{"compound": "wolframite InTaO4", "space_group": "P2/c", "method": "HSE06", "computed widest gap near the Fermi level [eV]": 5.322, "computed gap between filled and empty levels [eV]": 5.322}
{"compound": "KNa2ScI6", "space_group": "R3", "system": "neutral missing I atom (site 2 of 2), supercell of 30 atoms", "method": "HSE06", "computed widest gap near the Fermi level [eV]": 2.951, "computed gap between filled and empty levels [eV]": 0.140, "net spin moment of the cell [μB]": 1, "largest spin moment on one atom [μB]": 0.788}
{"compound": "Rb2Ag2GeS4", "space_group": "C2/c", "system": "substitutional P on the S site (site 2 of 2), 1 out of 16", "method": "HSE06", "computed widest gap near the Fermi level [eV]": 1.375, "computed gap between filled and empty levels [eV]": 1.330, "net spin moment of the cell [μB]": 1, "largest spin moment on one atom [μB]": 0.348}
{"compound": "CuSn2GaO4", "space_group": "C2/m", "system": "substitutional F on the O site (next to 1 Ga and 3 Sn), 1 out of 16", "method": "r2SCAN", "computed widest gap near the Fermi level [eV]": 0.517, "computed gap between filled and empty levels [eV]": 0.000}
{"compound": "Na2UF6", "space_group": "P321", "system": "neutral missing Na atom, supercell of 27 atoms", "method": "PBEsol+U", "remark": "doubtful", "computed widest gap near the Fermi level [eV]": 2.506}
{"compound": "In2S3", "space_group": "P-1", "method": "GW (G₀W₀@PBEsol)", "computed widest gap near the Fermi level [eV]": 2.017, "computed gap between filled and empty levels [eV]": 2.017, "expt.": "In2S3 (I41/amd): band gap 2.12 eV (powder, optical characterisation)"}
{"compound": "MgCd2S2Te", "space_group": "P3m1", "system": "neutral O interstitial, 24-atom cell", "method": "HSE06", "computed widest gap near the Fermi level [eV]": 1.486, "computed gap between filled and empty levels [eV]": 1.486}
{"compound": "BaMgAg2V2O8", "space_group": "P-3", "system": "substitutional Zr on the vanadium site, 16.7% Zr doping", "method": "WC", "computed widest gap near the Fermi level [eV]": 2.480, "computed gap between filled and empty levels [eV]": 0.000}
{"compound": "CsPH", "space_group": "P1", "method": "HSE06", "computed widest gap near the Fermi level [eV]": 2.731, "computed gap between filled and empty levels [eV]": 2.731}
{"compound": "Rb2NiAs2", "space_group": "C2/c", "system": "substitutional Au on the Ni site, 1 out of 6", "method": "HSE06", "computed widest gap near the Fermi level [eV]": 1.281, "computed gap between filled and empty levels [eV]": 0.000}
{"compound": "rhombohedral perovskite LaGaO3", "method": "PBEsol+U", "computed widest gap near the Fermi level [eV]": 3.589, "computed gap between filled and empty levels [eV]": 3.589, "expt.": "LaGaO3 (orthorhombic perovskite, Pnma): band gap 4.4 eV"}
{"compound": "Cs2InCl5", "space_group": "I4mm", "system": "neutral missing Cl atom (1-fold site), supercell of 32 atoms", "method": "HSE06", "computed widest gap near the Fermi level [eV]": 2.250, "computed gap between filled and empty levels [eV]": 1.596, "net spin moment of the cell [μB]": 1, "largest spin moment on one atom [μB]": 0.356}
{"compound": "GeCu2O4", "space_group": "C2/c", "system": "substitutional Pb on the Ge site, 1 out of 4", "method": "HSE06", "computed widest gap near the Fermi level [eV]": 1.795, "computed gap between filled and empty levels [eV]": 1.795, "net spin moment of the cell [μB]": 0.000, "largest spin moment on one atom [μB]": 0.764}
{"compound": "LaNiO6At", "space_group": "P312", "method": "PBEsol", "computed widest gap near the Fermi level [eV]": 0.383, "computed gap between filled and empty levels [eV]": 0.165}
{"compound": "h-YInO3", "method": "r²SCAN+D3(BJ)", "computed widest gap near the Fermi level [eV]": 2.664, "computed gap between filled and empty levels [eV]": 2.664, "expt.": "band gap 3.8 eV (powder, diffuse reflectance edge)"}
{"compound": "Ga2S2Te", "space_group": "I41md", "method": "TASK", "computed widest gap near the Fermi level [eV]": 3.062, "computed gap between filled and empty levels [eV]": 3.062}
{"compound": "FeB2O4", "space_group": "C2/c", "method": "r²SCAN+rVV10", "remark": "not the ground state; doubtful", "computed widest gap near the Fermi level [eV]": 1.046}
{"compound": "RbI3", "space_group": "Pnma", "method": "GW (G₀W₀@r²SCAN)", "computed widest gap near the Fermi level [eV]": 3.755, "computed gap between filled and empty levels [eV]": 3.755}
{"compound": "V2IrCoGe2", "space_group": "Pm", "method": "PBEsol", "computed widest gap near the Fermi level [eV]": 0.377, "computed gap between filled and empty levels [eV]": 0.377}
{"compound": "Y2CI2", "space_group": "P-3m1", "system": "neutral C vacancy, 45-atom cell", "method": "HSE06+D3(BJ)", "remark": "doubtful: the k-mesh, or the interpolation on it, may be too coarse", "computed widest gap near the Fermi level [eV]": 0.816, "computed gap between filled and empty levels [eV]": 0.204, "net spin moment of the cell [μB]": 2, "largest spin moment on one atom [μB]": 0.068}
{"compound": "MgZn3O4", "space_group": "Cmmm", "method": "DD-RSH-CAM", "computed widest gap near the Fermi level [eV]": 4.404, "computed gap between filled and empty levels [eV]": 4.404, "expt.": "MgZn3O4 (alloy, P63mc): band gap 3.83 eV (film, optical absorption)"}
{"compound": "kesterite Cu2ZnGeS4", "space_group": "I-4", "system": "substitutional Sn on the Ge site, 1 out of 4", "method": "DSH", "computed widest gap near the Fermi level [eV]": 2.102, "computed gap between filled and empty levels [eV]": 2.102, "expt.": "undoped Cu2ZnGeS4 (I-4): band gap 2.25 eV (single crystal, spectroscopic ellipsometry at room temperature)"}
{"compound": "GaAl5P4As2", "space_group": "P3m1", "method": "MN15", "computed widest gap near the Fermi level [eV]": 3.046, "computed gap between filled and empty levels [eV]": 3.046}
{"compound": "Mg2Cd3ZnS6", "space_group": "P3m1", "method": "HSE06", "computed widest gap near the Fermi level [eV]": 2.731, "computed gap between filled and empty levels [eV]": 2.731}